intermetallic Ti10TaNb (C2/m) | vdW-DF2 | formation energy per atom: 0.1 eV atom⁻¹
intermetallic BaCaLa (P4/nmm) | PET-OMat-S (machine-learned potential) | formation energy per atom: 0.0 eV atom⁻¹
Cd2HgSSeTe (C2) | MS2 (remark: doubtful: it includes the strain energy of another functional's geometry) | formation energy per atom: -0.4 eV atom⁻¹
MnRh6Cd3In2 (Cmmm) | BEEF-vdW (remark: doubtful: it includes the strain energy of another functional's geometry) | formation energy per atom: -0.2 eV atom⁻¹
MgCd4Te5 (R3m) | PBEsol+D3 (remark: doubtful: it includes the strain energy of another functional's geometry) | formation energy per atom: -0.4 eV atom⁻¹
MnPt4Co2Ni2 (Immm) | SevenNet-0 (machine-learned potential) | formation energy per atom: -0.1 eV atom⁻¹
Ag2BiF8Sb (I4/mmm) | HSE06 | formation energy per atom: -1.9 eV atom⁻¹
intermetallic Hf3Au2Al (Fd-3m) | HSE06 (remark: doubtful: it includes the strain energy of another functional's geometry) | formation energy per atom: -0.4 eV atom⁻¹
silver gold selenide Ag3AuSe2 (R32) | HSE06 (remark: doubtful: it includes the strain energy of another functional's geometry) | formation energy per atom: -0.1 eV atom⁻¹; vs experiment: Ag3AuSe2 (I4132): formation enthalpy -77.17 kJ/mol (powder, 298.15 K, EMF of solid-state galvanic cells)
Y6AsBi2Sb3 (C2) | r2SCAN | formation energy per atom: -1.4 eV atom⁻¹
Ga2GeO6Si (P31m) | SCAN+rVV10 | formation energy per atom: -2.1 eV atom⁻¹
Au9Sn (C2/m) | r2SCAN | formation energy per atom: 0.0 eV atom⁻¹
silver copper manganese selenide AgCu2MnSe4 (I-42m) | LDA (remark: doubtful: it includes the strain energy of another functional's geometry) | formation energy per atom: -0.2 eV atom⁻¹
intermetallic Ba2MgSn2 (C2/m) | PBEsol | formation energy per atom: -0.7 eV atom⁻¹
lithium copper niobium selenide LiCuNb2Se6 (R3) | LDA (remark: doubtful: it includes the strain energy of another functional's geometry) | formation energy per atom: -0.6 eV atom⁻¹
vanadium selenide VSe2 (P63/mmc), isolated sheet, 1 layer thick | r2SCAN (remark: doubtful: it includes the strain energy of another functional's geometry) | formation energy per atom: -0.8 eV atom⁻¹
intermetallic ScAgCuIn (F-43m) | r²SCAN+D3(BJ) | formation energy per atom: -0.3 eV atom⁻¹
intermetallic Ir2Rh (P-3m1) | HSE06 (remark: doubtful: it includes the strain energy of another functional's geometry) | formation energy per atom: 0.0 eV atom⁻¹
intermetallic Pd4Cd5 (I4/mmm) | r2SCAN | formation energy per atom: -0.3 eV atom⁻¹
FeCo6Pd2 (C2/m) | PBEsol | formation energy per atom: 0.1 eV atom⁻¹
lead tantalum oxide Pb2Ta2O7 (C2/m) | SevenNet-l3i5 (machine-learned potential) | formation energy per atom: -2.2 eV atom⁻¹
potassium sodium copper sulfide KNaCuS2 (Cmc21) | PBEsol | formation energy per atom: -0.7 eV atom⁻¹
Ti3IrCo2 (P-3m1) | vdW-DF-cx (remark: doubtful: it includes the strain energy of another functional's geometry) | formation energy per atom: -0.6 eV atom⁻¹
titanium vanadium oxide Ti2VO6 (Pnnm) | PBEsol | formation energy per atom: -2.8 eV atom⁻¹
SrAgCu (P-6m2) | mBEEF (remark: doubtful: it includes the strain energy of another functional's geometry) | formation energy per atom: -0.2 eV atom⁻¹
Mg2Zn2Se3Te (Cm) | LDA (remark: doubtful: it includes the strain energy of another functional's geometry) | formation energy per atom: -0.8 eV atom⁻¹
S4Se2Sn3 (C2/m) | PBEsol+D3(BJ) (remark: doubtful: it includes the strain energy of another functional's geometry) | formation energy per atom: -0.5 eV atom⁻¹
intermetallic RuCoCu2Al6 (P3m1) | HSE06 (remark: doubtful: it includes the strain energy of another functional's geometry) | formation energy per atom: -0.4 eV atom⁻¹
intermetallic NiCu4 (I4/mmm) | PBEsol | formation energy per atom: 0.0 eV atom⁻¹
BiSF (P3m1), sheet, 1 layer | LDA | formation energy per atom: -1.3 eV atom⁻¹
Br2Ca3ClP (P4/mmm) | HSE06 | formation energy per atom: -2.0 eV atom⁻¹
intermetallic Ca3Ni2Ga3 (C2/m) | MACE-MPA-0 (machine-learned potential) | formation energy per atom: -0.4 eV atom⁻¹